Calculated properties

Compound; Space group; System; Method; Remark; Result; lab value
orthorhombic barium titanate; -; -; GW (G0W0 from PBE); -; calculated band gap 3.73 eV; BaTiO3 (P4mm): band gap 3.1 eV (single crystal)
ordered Sc0.75In0.25N; P2_1/m; -; GGA-PBEsol; -; CBM effective mass 0.45 mₑ; -
orthorhombic sodium hydroxide; -; -; GGA-PBE; -; "lattice constant a 3.436 Å; unit-cell parameter b 11.47 Å; c 3.421 Å; density ρ 1.971 g cm⁻³; mean nearest-neighbour (NN) spacing 1.426 Å; shortest O–neighbor distance in the first coordination shell 0.973 Å"; a = 3.404 Å (alpha, orthorhombic, 300 K, Cmcm setting, synchrotron powder X-ray diffraction, on the paper's own axes), density 2.03 g/cm³
3C-SiC; F-43m; -; LDA; without LO-TO splitting; highest Γ-point phonon frequency 798 cm⁻¹; highest zone-centre phonon 797.5 cm⁻¹ (3C (zinc blende), 292 K, FTIR reflectance)
CsYMoWO8; P3m1; -; CHGNet 0.3.0 (machine-learned potential); -; "Hill-averaged shear modulus G_H 8.02 GPa; Hill-averaged Young's modulus 20.30 GPa; C11 46.64 GPa; C12 23.66 GPa; C13 6.10 GPa; C33 9.95 GPa"; -
B2PN; P-4m2; -; GFN1-xTB (tight binding); -; K_0 235 GPa; -
ordered Hf0.5Zr0.5O2; Pc; +1% uniaxial deformation along [100]; GGA-PBE; -; volume per atom 12.0 Å3/atom; -
ordered Sn0.5Si0.5Pb2; P3m1; -; r²SCAN; -; N(E) within ~0.4 eV of E_F 0.257 states/eV per atom; -